| crystal | symmetry | case | theory | remark | result | observed |
|---|---|---|---|---|---|---|
| SrCa2Te3 | Immm | - | r²SCAN+rVV10 | - | phonon free energy at 50 K 21 meV atom⁻¹; phonon free energy at 100 K 14 meV atom⁻¹; phonon free energy at 200 K -12 meV atom⁻¹; phonon free energy at 298 K -50 meV atom⁻¹; phonon free energy at 600 K -211 meV atom⁻¹; phonon free energy at 1000 K -485 meV atom⁻¹ | - |
| pilsenite (Bi4Te3) | - | at T = 300 K | r²SCAN+rVV10 | Its ground state's k-mesh showed a gap that its calculated bands lack, so these runs had an insulator's smearing and k-points, and their numbers may be far off; metallic, and in good metals electrons carry most of the heat; the lattice part leaves out scattering by electrons, so may be too high | lattice contribution to the thermal conductivity 1.7 W/m·K; k_L (no isotope scattering) 1.7 W/m·K; lattice thermal conductivity of a polycrystal with 100 nm grains 1.3 W/m·K; phononic thermal diffusivity 1.4 mm²/s; heat capacity at constant volume (C_v) 1.18 MJ/(m³ K); heat-capacity-weighted anharmonic phonon linewidth as a percentage of frequency 1.7 | - |
| YHSe | P-6m2 | - | DFT (r2SCAN) | signs depend on the cell's orientation | Pockels coefficient r22 1.34 pm/V | - |
| FeAl6 | Cmcm | - | DFT (r2SCAN) | - | root-mean-square displacement of Fe along one axis at 298 K 0.064 Å; root-mean-square displacement of Al along one axis at 298 K 0.094 Å | - |
| MgBeSi2P4 | I-4 | - | r²SCAN+SOC | - | undoped electrical conductivity over relaxation time at 900 K 0.00063 ×10¹⁸ per Ω m s | - |
| Y3Mg2TiS8 | R-3m | at T = 600 K | DFT (r2SCAN) | - | cutoff frequency for 50% of the phonon heat transport 44 cm⁻¹; cutoff frequency for 90% of the phonon heat transport 112 cm⁻¹ | - |
| alabandite (MnS) | - | - | r²SCAN and HSE06 | - | ε(0) 22.6 | static permittivity 20 (α) |
| ZnGeTeO6 | P312 | at 600 K | DFT (r2SCAN) | - | cutoff frequency for 50% of the phonon heat transport 88 cm⁻¹; cutoff frequency for 90% of the phonon heat transport 353 cm⁻¹ | - |
| CaCO3 | P321 | - | DFT (r2SCAN) | without LO-TO splitting | highest-frequency Γ mode without LO–TO splitting 1441 cm⁻¹ | CaCO3 (Pnma): highest zone-centre phonon 1575 cm⁻¹ (298 K, Raman spectroscopy) |
| antiperovskite Mg3AsN | Pm-3m | electrons | r²SCAN+SOC | - | Seebeck coefficient S at T = 300 K and doping concentration 1e+18 cm⁻³ -488 μV/K; Seebeck coefficient S at T = 300 K and doping concentration 1e+19 cm⁻³ -295 μV/K; Seebeck coefficient S at T = 300 K and doping concentration 1e+20 cm⁻³ -130 μV/K; Seebeck coefficient S at T = 300 K and doping concentration 1e+21 cm⁻³ -36 μV/K | - |
| AgTiO(AsO4) | C2/c | mobile electrons | HSE06+SOC | - | largest ratio of power factor to scattering time at 300 K with a thermopower of at least 100 μV/K in magnitude 10 ×10¹⁰ W/(m K² s) | - |
| TlIO3 | R3m | - | hybrid DFT (HSE06) | - | high-frequency dielectric constant 4.03; n 2.01; optical anisotropy Δn 0.153; normal-incidence reflectivity from ε_∞ 0.112; electronic part of the polarisability (α_el) 11.1 Å³ per formula unit | TlIO3 (phase not stated): refractive index 1.96 (at 1064 nm, in the basal plane, 298 K) |
| Ga(SO4)F | C2/c | at T = 600 K | DFT (r2SCAN) | - | median free path of the heat carriers 6.9 nm; thermal-conductivity-weighted median phonon group velocity 3.2 km s⁻¹; median relaxation time of heat-carrying phonons 2.0 ps | - |
| Sr3Cu2Sc2O5S2 | I4/mmm | free holes | HSE06+SOC | - | Seebeck coefficient S at T = 600 K and doping concentration 1e+18 cm⁻³ 681 μV/K; Seebeck coefficient S at T = 600 K and doping concentration 1e+19 cm⁻³ 482 μV/K; Seebeck coefficient S at T = 600 K and doping concentration 1e+20 cm⁻³ 284 μV/K; Seebeck coefficient S at T = 600 K and doping concentration 1e+21 cm⁻³ 93 μV/K | - |
| GaAlN2 | P3m1 | holes | r²SCAN+SOC | - | largest ratio of power factor to scattering time at 300 K with a thermopower of at least 100 μV/K in magnitude 13 ×10¹⁰ W/(m K² s) | - |
| Na2BaCuV2O8 | C2/c | at T = 300 K | DFT (r2SCAN) | - | 50% thermal conductivity accumulation frequency at 100 nm grain size 57 cm⁻¹; 90% thermal conductivity accumulation frequency at 100 nm grain size 214 cm⁻¹ | - |
| BaSm2S4 | Pnma | at T = 300 K | r²SCAN+rVV10 | - | lattice thermal conductivity (κ_l) along [100] 1.7 W/m·K; κ_ph ∥ b 4.5 W/m·K; κ_lat (c axis) 2.2 W/m·K | - |
| Be2Ge2AsP3 | C2 | - | DFT (r2SCAN) | signs depend on the cell's orientation | r12 (electronic contribution) -1.14 pm/V; r61 (electronic contribution) -1.16 pm/V; r41 (electronic contribution) 0.91 pm/V; r43 (electronic contribution) 0.91 pm/V; r52 (electronic contribution) 0.92 pm/V; r32 (electronic contribution) 0.93 pm/V | - |
| Zr4O5N2 | I4cm | - | DFT (r2SCAN) | - | average on-site IFC (Zr) 308 N/m; average on-site IFC (O) 207 N/m; average on-site IFC (N) 253 N/m | - |
| Sc3TlC | Pm-3m | mobile electrons | HSE06+SOC | - | Seebeck coefficient S at T = 600 K and doping concentration 1e+18 cm⁻³ -11 μV/K; Seebeck coefficient S at T = 600 K and doping concentration 1e+19 cm⁻³ -16 μV/K; Seebeck coefficient S at T = 600 K and doping concentration 1e+20 cm⁻³ -59 μV/K; Seebeck coefficient S at T = 600 K and doping concentration 1e+21 cm⁻³ -83 μV/K | - |
| PbB4O7 | Pmn2_1 | - | DFT (r2SCAN) | - | c_v at 298 K 0.429 J/(g K) | - |
| B32 NaIn | - | free holes | HSE06+SOC | - | Seebeck coefficient S at T = 300 K and doping concentration 1e+18 cm⁻³ -14 μV/K; Seebeck coefficient S at T = 300 K and doping concentration 1e+19 cm⁻³ -14 μV/K; Seebeck coefficient S at T = 300 K and doping concentration 1e+20 cm⁻³ -13 μV/K; Seebeck coefficient S at T = 300 K and doping concentration 1e+21 cm⁻³ 6 μV/K | - |
| Ba2SnTe3 | C2/c | free holes | r²SCAN+SOC | - | Seebeck coefficient S at T = 600 K and doping concentration 1e+18 cm⁻³ 750 μV/K; Seebeck coefficient S at T = 600 K and doping concentration 1e+19 cm⁻³ 551 μV/K; Seebeck coefficient S at T = 600 K and doping concentration 1e+20 cm⁻³ 353 μV/K; Seebeck coefficient S at T = 600 K and doping concentration 1e+21 cm⁻³ 155 μV/K | - |
| RbFeS2 | Immm | - | r²SCAN+rVV10 | - | E_hull 8 meV atom⁻¹; atomization energy per atom 4.02 eV per atom; ρ_calc 3.29 g/cc | RbFeS2 (C2/c): density 3.21 g/cm³ (X-ray density, X-ray diffraction) |